Simulation summary

With r2SCAN+rVV10, we obtain for ZrIrSn [P$\bar{6}$2c, no. 190] a volume per atom of 19 A^3/atom. Experiment gives ZrIrSn (P-62m) a volume of 18.88 Å³/atom (diffraction).
With PBE0, we obtain for hausmannite (manganese(II,III) oxide) a volume per atom of 11 A^3/atom. In the lab, it shows a volume of 11.21 Å³/atom (diffraction).